DFT results

When NbNi3 (I4/mmm) is measured, the volume is 12.14 Å³/atom (diffraction).
Q: What does GGA-PBEsol give for gamma''-NbNi3?
A: The cell volume per atom is 11.9 Å³/atom.

When unstrained NiO (Fm-3m) is measured, the volume is 9.08 Å³/atom (diffraction).
Q: What does GGA-PBEsol give for rocksalt nickel monoxide (+0.8% biaxial strain in the (001) plane) (remark: not the ground state; doubtful)?
A: The cell volume per atom is 8.7 Å³/atom.

Task: estimate the r²SCAN result for Sr2BaNbO6 in C2/m.
Answer: cell volume per atom 16.5 Å³/atom

Q: What does r²SCAN give for Zr3GeP in Cmcm?
A: The cell volume per atom is 20.1 Å³/atom.

Task: estimate the r²SCAN result for YbPtAs in P-62m (at 6 GPa).
Answer: cell volume per atom 17.8 Å³/atom

Task: estimate the HSE result for In2GaAlN4 in Imm2 (+1% biaxial strain in the (001) plane).
Answer: cell volume per atom 13.3 Å³/atom

Task: estimate the GGA-PBEsol result for InGaAl4Sb4As2 in Cm.
Answer: cell volume per atom 27.9 Å³/atom

Task: estimate the MACE-MPA-0 (machine-learned potential) result for MgGeSbAs in Ama2 (C2 order with 58% unlike pairs).
Answer: cell volume per atom 29.0 Å³/atom

Task: estimate the r²SCAN result for Sc2RuAlO6 in R-3.
Answer: cell volume per atom 10.6 Å³/atom

Task: estimate the HISS result for Hf4N3 in C2/m.
Answer: cell volume per atom 13.1 Å³/atom

Task: estimate the SOGGA result for Fe2NiZnN in P4/mmm.
Answer: cell volume per atom 10.3 Å³/atom

Task: estimate the r²SCAN result for CsNaHgBi in R3m (remark: doubtful).
Answer: cell volume per atom 41.3 Å³/atom

Task: estimate the MACE-MPA-0+D3(BJ) (machine-learned potential) result for CTe2 in P42/mnm (at 8 GPa).
Answer: cell volume per atom 20.3 Å³/atom

Task: estimate the r²SCAN result for Cr3Hf4 in I4/mmm.
Answer: cell volume per atom 17.5 Å³/atom

Q: What does r²SCAN give for K2YBiS4 in P2/m?
A: The cell volume per atom is 26.6 Å³/atom.

Task: estimate the MS-B86bl result for PbSnTeSe in Pmm2.
Answer: cell volume per atom 31.5 Å³/atom

Task: estimate the PET-MAD-S 1.6 (machine-learned potential) result for Nb2SeS in Cm.
Answer: cell volume per atom 16.8 Å³/atom

Task: estimate the r²SCAN+rVV10 result for C7H8O2Te in P-1 (-0.75% uniaxial strain along [010]).
Answer: cell volume per atom 10.4 Å³/atom

Q: What does SCAN+rVV10 give for Cd2Mg2SeTe3 in P3m1?
A: The cell volume per atom is 32.0 Å³/atom.

Task: estimate the PET-MAD-S 1.6 (machine-learned potential) result for BaYBi in I4/mmm.
Answer: cell volume per atom 37.1 Å³/atom

Task: estimate the SevenNet-l3i5 (machine-learned potential) result for HfRu3C in Pm-3m (-0.8% biaxial strain in the (110) plane).
Answer: cell volume per atom 13.5 Å³/atom

When KTaO3 (Pm-3m) is measured, the volume is 12.69 Å³/atom (298 K, diffraction).
Q: What does r²SCAN give for KTaO3 (potassium tantalum oxide) in R-3?
A: The cell volume per atom is 15.3 Å³/atom.

Task: estimate the SevenNet-l3i5 (machine-learned potential) result for Hg5Se3Te2 in Imm2 (at 4 GPa).
Answer: cell volume per atom 30.2 Å³/atom

When LuNi5 (P6/mmm) is measured, the volume is 13.39 Å³/atom (diffraction).
Task: estimate the SevenNet-0 (machine-learned potential) result for LuNi5 in P6/mmm.
Answer: cell volume per atom 13.2 Å³/atom